Simulation summary

formula & symmetry & case & functional & remark & result & observed \\
\hline
Al1 Ga1 N6 Sc4 & C2/m, no. 12 & (010) slab, 4.6 Å thick film & DFT-PBEsol & - & work function 3.23 eV & - \\
B1 Ga2 Ti6 & P-62m, no. 189 & - & PET-OMAD-S (machine-learned potential) & - & formation energy -0.47 eV/atom & - \\
O3 Pb2 & P2_1/c, no. 14 & (010) slab, 5.8 Å thick film & DFT-PBE & - & surface energy 0.40 J/m2 & - \\
Mo2 Se3 Te1 & Cm, no. 8 & sheet, 2 monolayers & DFT (LDA) & doubtful & electron affinity 3.76 eV & - \\
Al1 Ga1 O3 & R-3, no. 148 & (10-11) slab, 8.1 Å thick film & DFT (LDA) & - & calculated band gap 2.55 eV & Al1 Ga1 O3 (alloy, R-3c): band gap = 6.45 eV (film, XPS energy-loss onset) \\
A15 Nb3Sn & - & - & r²SCAN+rVV10 & doubtful & density of states within about 0.4 eV of the Fermi level 1.002 states/eV per atom & - \\
Ga1 Gd1 Mg1 & P-62m, no. 189 & (10-10) slab, 6.3 Å thick film & DFT-PBEsol & - & work function 3.07 eV & - \\
cubic NbC & - & (001) slab, 13.3 Å thick film & DFT (LDA) & - & density of states within about 0.2 eV of the Fermi level 0.330 states/eV per atom & - \\